Calculated properties

* Pb3ZnS2Se2 (space group I4/mmm): PET-OMAD-S (machine-learned potential) formation energy -0.44 eV/atom
* LaNbO4 (space group P-4m2): MACE-MPA-0 (machine-learned potential) formation energy -2.93 eV/atom
* PtNiGeSi (space group Pm): SCAN (remark: doubtful: it includes the strain energy of another functional's geometry) formation energy -0.43 eV/atom
* Be2Y2MnO7 (space group P-421m): PBE+U formation energy -3.07 eV/atom
* Pd3Ge (space group Pm-3m): revTPSS (remark: doubtful: it includes the strain energy of another functional's geometry) formation energy -0.43 eV/atom
* Ru2Pt (space group P-62m): PET-OMat-S (machine-learned potential) formation energy 0.05 eV/atom
* ZrSc3N4 (space group Pm-3m): DFT (PBEsol) formation energy -2.09 eV/atom
* TaVO5 (space group I4mm): r2SCAN meta-GGA (remark: doubtful: it includes the strain energy of another functional's geometry) formation energy -2.57 eV/atom
* SrPbZr2O6 (space group Amm2): DFT (PBEsol) formation energy -2.97 eV/atom
* LiAgCuTe2 (space group C2/m): DFT-LDA (remark: doubtful: it includes the strain energy of another functional's geometry) formation energy -0.04 eV/atom
* KSrNbTaO6 (space group F-43m): DFT (PBEsol) formation energy -2.87 eV/atom
* AlNi (space group R-3m): AM05 formation energy -0.42 eV/atom [observed: AlNi (Pm-3m): formation enthalpy = -132.6 kJ/mol (solution calorimetry)]
* NiPS3 (space group C2/m): rev-vdW-DF2 formation energy -0.35 eV/atom
* C15 ZrCo2 (space group Fd-3m): PET-OMat-S (machine-learned potential) formation energy -0.33 eV/atom [observed: formation enthalpy = -107 kJ/mol, or -0.371 eV/atom (298 K, direct synthesis calorimetry)]
* Mn6AuGaC2 (space group P4/mmm): r2SCAN meta-GGA (remark: doubtful: it includes the strain energy of another functional's geometry) formation energy -0.18 eV/atom
* GaAlN2 (space group Cm): DFT (PBE) (remark: doubtful: it includes the strain energy of another functional's geometry) formation energy -0.91 eV/atom
* Na4HgCrO5 (space group Cmcm): PBE+U formation energy -1.59 eV/atom
* BaMgTe4 (space group P21/c): LAK formation energy -0.89 eV/atom
* WRu (space group R-3m): SevenNet-l3i5 (machine-learned potential) formation energy 0.07 eV/atom
* Zr4S3SeTe4 (space group P3m1): r2SCAN meta-GGA (remark: doubtful: it includes the strain energy of another functional's geometry) formation energy -1.39 eV/atom
* CdSnSi2O7 (space group C2): DFT (PBE) (remark: doubtful: it includes the strain energy of another functional's geometry) formation energy -2.10 eV/atom
* fluorite-type PtAl2 (space group Fm-3m): DFT (PBE) formation energy -0.87 eV/atom [observed: formation enthalpy = -252 kJ/mol (quoted from the de Boer and Pretorius compilations)]
* AlV3O6 (space group Pm): DFT (PBEsol) formation energy -2.42 eV/atom
* ordered RbCl0.6Br0.4 (space group Immm): DFT (PBEsol) formation energy -1.93 eV/atom
* SnSi2 (space group I41/amd): optB88-vdW formation energy 0.39 eV/atom
* Ge5C (space group I-4m2): DFT (PBE) formation energy 0.41 eV/atom
* MoAs (space group P63/mmc): LAK formation energy -0.17 eV/atom
* TaWS2Se2, 2D slab: SevenNet-0 (machine-learned potential) formation energy -0.85 eV/atom
* NaLiAl2S4 (space group C2221): MACE-MPA-0 (machine-learned potential) formation energy -1.22 eV/atom
* Pd2Ga (space group P-62m): DFT (PBE) (remark: doubtful: it includes the strain energy of another functional's geometry) formation energy -0.57 eV/atom [observed: Pd2Ga (Pnma): formation enthalpy = -193 kJ/mol (give or take 0.021, by high-temperature direct synthesis calorimetry)]
* Sn2GeSi (space group R3m): DFT-LDA (remark: doubtful: it includes the strain energy of another functional's geometry) formation energy 0.17 eV/atom
* Ga3Al2P3As2 (space group R3m): AM05 formation energy -0.41 eV/atom